Computed values

Experimentally, ZrN (phase not stated) has a density of 7.09 g/cm³ (cubic). r²SCAN predicts that ZrN (space group P-62m) has an a-axis lattice constant of 5.474 Å, a c-axis lattice parameter of 3.047 Å, a theoretical density of 6.628 g cm⁻³, an average nearest-neighbor distance ⟨dNN⟩ of 2.218 Å, a shortest Zr–neighbor distance in the first coordination shell of 2.197 Å and a first-shell Zr bond distance (max.) of 2.261 Å.

r²SCAN gives In₄NP₃ (space group R3m) (+2% equibiaxial strain in (0001)) an a-axis lattice constant of 4.102 Å, a c-axis lattice parameter of 39.09 Å, a theoretical density of 4.951 g cm⁻³, an average nearest-neighbor distance ⟨dNN⟩ of 2.428 Å, a shortest P–neighbor distance in the first coordination shell of 2.529 Å and a first-shell P bond distance (max.) of 2.555 Å.

r2SCAN+D3(BJ) gives InGaSe₂I₂ (space group Cm) an a-axis lattice constant of 15.34 Å, a lattice parameter b of 4.029 Å, a c-axis lattice parameter of 7.319 Å, a theoretical density of 4.924 g cm⁻³, an average nearest-neighbor distance ⟨dNN⟩ of 2.544 Å and a lattice angle β of the conventional cell of 117.2 deg.

When BaCaGa4O8 (Imm2) is measured, a = 8.254, b = 9.208, c = 5.161 Å (293 K, diffraction, on the paper's own axes). r²SCAN gives BaCaGa₄O₈ (space group Imm2) an a-axis lattice constant of 8.235 Å, a lattice parameter b of 9.186 Å, a c-axis lattice parameter of 5.159 Å, a theoretical density of 4.972 g cm⁻³, an average nearest-neighbor distance ⟨dNN⟩ of 1.945 Å and a shortest Ba–neighbor distance in the first coordination shell of 2.754 Å.

r²SCAN gives La₆InAgZn₄ (space group I4/mmm) (+2.4% [001] uniaxial strain) an a-axis lattice constant of 5.312 Å, a c-axis lattice parameter of 23.47 Å, a theoretical density of 6.608 g cm⁻³, an average nearest-neighbor distance ⟨dNN⟩ of 3.270 Å, a shortest Ag–neighbor distance in the first coordination shell of 3.395 Å and a first-shell Ag bond distance (max.) of 3.989 Å.

r²SCAN predicts that Zn4SeTe3 (space group Pmm2) has an a-axis lattice constant of 4.251 Å, a lattice parameter b of 8.505 Å, a c-axis lattice parameter of 5.983 Å, a theoretical density of 5.553 g cm⁻³ and an average nearest-neighbor distance ⟨dNN⟩ of 2.556 Å.

r2SCAN+D3(BJ) gives Hf₄ZrS₉Te (space group P3m1) an a-axis lattice constant of 3.665 Å, a c-axis lattice parameter of 29.89 Å, a theoretical density of 5.831 g cm⁻³ and an average nearest-neighbor distance ⟨dNN⟩ of 2.567 Å.

r²SCAN gives Pt₂CuZn (space group Pmmm) an a-axis lattice constant of 2.815 Å, a lattice parameter b of 3.485 Å, a c-axis lattice parameter of 5.624 Å, a theoretical density of 15.62 g cm⁻³ and an average nearest-neighbor distance ⟨dNN⟩ of 2.642 Å.

r²SCAN predicts that Ba₂LaBiO₆ (space group R3̄) has an a-axis lattice constant of 6.264 Å, a c-axis lattice parameter of 15.06 Å, a theoretical density of 6.995 g cm⁻³ and an average nearest-neighbor distance ⟨dNN⟩ of 2.260 Å.

In the lab, YAl (Cmcm) shows a = 3.884, b = 11.522, c = 4.385 Å (on the paper's own axes) and a density of 3.921 g/cm³ (X-ray density). PBEsol gives YAl (space group Cmcm) an a-axis lattice constant of 3.745 Å, a lattice parameter b of 11.55 Å, a c-axis lattice parameter of 4.414 Å, a theoretical density of 4.033 g cm⁻³ and an average nearest-neighbor distance ⟨dNN⟩ of 2.883 Å.

r²SCAN gives MnPd₂ (space group C2/m) (remark: not the ground state) an a-axis lattice constant of 8.452 Å, a lattice parameter b of 4.005 Å, a c-axis lattice parameter of 5.460 Å, a theoretical density of 9.889 g cm⁻³, an average nearest-neighbor distance ⟨dNN⟩ of 2.684 Å and a lattice angle β of the conventional cell of 103.3 deg.

Experimentally, CuInO2 (R-3m) has a = 3.292, c = 17.388 Å (diffraction). HSE06 gives delafossite copper indium oxide (space group R3̄m) an a-axis lattice constant of 3.310 Å, a c-axis lattice parameter of 17.34 Å, a theoretical density of 6.368 g cm⁻³, an average nearest-neighbor distance ⟨dNN⟩ of 1.924 Å, a shortest O–neighbor distance in the first coordination shell of 1.838 Å and a first-shell O bond distance (max.) of 1.838 Å.